DFT results

r²SCAN+SOC predicts that a (010)-oriented surface of orthorhombic LaIrAl [No. 62] (4.2 Å thick) has a density of states within about 0.2 eV of the Fermi level of 0.551 states/eV per atom.

DFT-LDA gives orthorhombic VWAsP [No. 31] a density of states within about 0.2 eV of the Fermi level of 0.587 states/eV per atom.

MVS predicts that a (110)-oriented surface of tetragonal Mg5Ni [No. 123] (4.4 Å thick) has a density of states within about 0.2 eV of the Fermi level of 0.509 states/eV per atom.

rVV10 gives a nanosheet of rhombohedral RhMn3Te8 [No. 166] (1 monolayer) a density of states within about 0.2 eV of the Fermi level of 0.339 states/eV per atom and a largest spin moment on one atom of 2.960 μB.

TASK gives rhombohedral CuGaSn [No. 166] a density of states within about 0.2 eV of the Fermi level of 0.320 states/eV per atom.

GGA-PBEsol gives the (11-20) surface of Y2SnC [R-3m] (7.2 Å film) (remark: doubtful) a density of states within about 0.2 eV of the Fermi level of 0.405 states/eV per atom.

r²SCAN+D3(BJ) gives monoclinic strontium mononitride [No. 12] a density of states within about 0.2 eV of the Fermi level of 0.500 states/eV per atom.

GGA-PBEsol gives a (110)-oriented surface of tetragonal Fe8Co [No. 139] (11.9 Å thick) a density of states within about 0.2 eV of the Fermi level of 0.899 states/eV per atom, a spin polarisation near the Fermi level of 6.25 % and a largest spin moment on one atom of 2.637 μB.

r²SCAN+D3(BJ)-ATM predicts that tetragonal TiPd3Zn2 [No. 123] has a density of states within about 0.2 eV of the Fermi level of 0.376 states/eV per atom, a spin polarisation near the Fermi level of 21.55 % and a largest spin moment on one atom of 0.665 μB.

HSE gives a (111)-oriented surface of cubic CoPt3 [No. 221] (8.8 Å thick) a density of states within about 0.2 eV of the Fermi level of 0.513 states/eV per atom, a spin polarisation near the Fermi level of -13.02 % and a largest spin moment on one atom of 2.537 μB.

r²SCAN predicts that a (10-10)-oriented slab of La3Bi2Se (~12 Å thick, indexed on the ordered crystal's axes) has a density of states within about 0.2 eV of the Fermi level of 0.667 states/eV per atom.

HISS gives a (10-10)-oriented surface of trigonal MgLaCu2Ga2 [No. 164] (11.0 Å thick) a density of states within about 0.2 eV of the Fermi level of 0.470 states/eV per atom.

r²SCAN+rVV10 predicts that a (001)-oriented surface of tetragonal HfTaSi [No. 139] (7.2 Å thick) has a density of states within about 0.2 eV of the Fermi level of 0.551 states/eV per atom.

WC predicts that a (001)-oriented surface of tetragonal RhPt2 [No. 141] (5.8 Å thick) has a density of states within about 0.2 eV of the Fermi level of 1.976 states/eV per atom.

HSE predicts that a (110)-oriented surface of tetragonal Ta5Nb3 [No. 123] (4.6 Å thick) (remark: doubtful) has a density of states within about 0.2 eV of the Fermi level of 0.909 states/eV per atom.

r²SCAN-L gives a (0001)-oriented surface of trigonal IrCu2 [No. 164] (6.3 Å thick) a density of states within about 0.2 eV of the Fermi level of 0.934 states/eV per atom.

r²SCAN predicts that a (001)-oriented surface of tetragonal Ir2Rh [No. 141] (17.2 Å thick) has a density of states within about 0.2 eV of the Fermi level of 1.042 states/eV per atom.

GGA-PBEsol predicts that hexagonal Ba2Au2SnAs [No. 187] has a density of states within about 0.2 eV of the Fermi level of 0.548 states/eV per atom.

In experiments on CePd2In (P63/mmc), the ordered moment is 0.11 μB (for Ce, In NMR and NQR in the antiferromagnetic state). r²SCAN predicts that hexagonal CePd2In [No. 194] has a density of states within about 0.2 eV of the Fermi level of 1.258 states/eV per atom, a spin polarisation near the Fermi level of 55.51 % and a largest spin moment on one atom of 0.791 μB.

GGA-PBEsol gives a (0001)-oriented slab of Rh2Ni3 (slab thickness ca. 10 Å, Miller indices {111} in the underlying cubic lattice, Co substitution at the outermost Ni positions) a density of states within about 0.2 eV of the Fermi level of 1.297 states/eV per atom, a spin polarisation near the Fermi level of -26.47 % and a largest spin moment on one atom of 1.985 μB.

DFT-LDA gives a (110)-oriented surface of tetragonal Nb3In [No. 123] (12.0 Å thick) a density of states within about 0.2 eV of the Fermi level of 0.898 states/eV per atom.

r²SCAN predicts that a (110)-oriented surface of tetragonal La2ScAg [No. 99] (20.1 Å thick) has a density of states within about 0.2 eV of the Fermi level of 1.261 states/eV per atom.

MS1 gives a (10-11)-oriented slab of magnesium diboride (slab thickness of about 11 Å) a density of states within about 0.2 eV of the Fermi level of 0.254 states/eV per atom.

TM gives the (10-11) surface of PtAg [R-3m] (9.6 Å film) a density of states within about 0.2 eV of the Fermi level of 0.746 states/eV per atom.